r2SCAN meta-GGA run on pyrite-type palladium diselenide, (111)-oriented surface, 3.7 Å film finished: work function Φ = 5.27 eV [experiment: PdSe2 (puckered pentagonal layered, Pbca): work function 4.88 eV (film, 20 layers, Kelvin probe force microscopy)]